Simulation summary

With HSE06, we obtain for AlBiO₄ (Cmmm) a theoretical widest gap near the Fermi level of 2.164 eV and a theoretical gap between filled and empty levels of 1.457 eV. With LDA, we obtain for a Mn atom occupying a Cd lattice site (site 3 of 3) in Mg₂Cd₃S₄Se (R3m) (8.33% Mn-doped) a theoretical widest gap near the Fermi level of 0.989 eV and a theoretical gap between filled and empty levels of 0.989 eV. With BEEF-vdW, we obtain for a Ru atom occupying an Ir lattice site in Nb₂Ir₂GaBi (Fdd2) (1 out of 8) a theoretical widest gap near the Fermi level of 0.347 eV and a theoretical gap between filled and empty levels of 0.000 eV. With HSE06, we obtain for a Pb atom occupying a Si lattice site (site 2 of 2) in SnSiGe₂ (C222) (16.7% Pb-doped) a theoretical widest gap near the Fermi level of 0.508 eV and a theoretical gap between filled and empty levels of 0.508 eV. Calculations on LiBeN (P2₁/c) with PBEsol yield a theoretical widest gap near the Fermi level of 2.607 eV and a theoretical gap between filled and empty levels of 2.607 eV. Calculations on zirconium germanate (I4₁/a) with HSE06 yield a theoretical widest gap near the Fermi level of 5.801 eV and a theoretical gap between filled and empty levels of 5.801 eV. Calculations on Sr substituting for Ba (6-fold site) in Ba3MoO6 (C2/m) (1 in 12) with HSE06 yield a theoretical widest gap near the Fermi level of 3.356 eV and a theoretical gap between filled and empty levels of 3.356 eV. With HSE06, we obtain for CsBiO₂ (C2/c) a theoretical widest gap near the Fermi level of 3.422 eV and a theoretical gap between filled and empty levels of 3.422 eV. Calculations on YBO₂Se (Cmc2₁) with LDA yield a theoretical widest gap near the Fermi level of 2.169 eV and a theoretical gap between filled and empty levels of 2.169 eV. Experiment gives YBO2Se (Cmc21) a band gap of 3.45 eV (optical). Calculations on Al substituting for Sn (site 3 of 3) in SrSn5Te6 (C2/m) (1 in 15) with HSE06 (remark: doubtful: the cells may differ in a second way, such as a distortion that only some of them made, so their differences needn't come from the stated change) yield a theoretical widest gap near the Fermi level of 0.326 eV. With r2SCAN+D3(BJ)-ATM, we obtain for ZrSe₂Br₂ (C2/m) a theoretical widest gap near the Fermi level of 1.403 eV and a theoretical gap between filled and empty levels of 1.403 eV. With HSEsol, we obtain for tetragonal perovskite strontium hafnate a theoretical widest gap near the Fermi level of 5.695 eV and a theoretical gap between filled and empty levels of 5.695 eV. As measured, SrHfO3 (cubic perovskite, Pm-3m) has a band gap of 6.1 eV.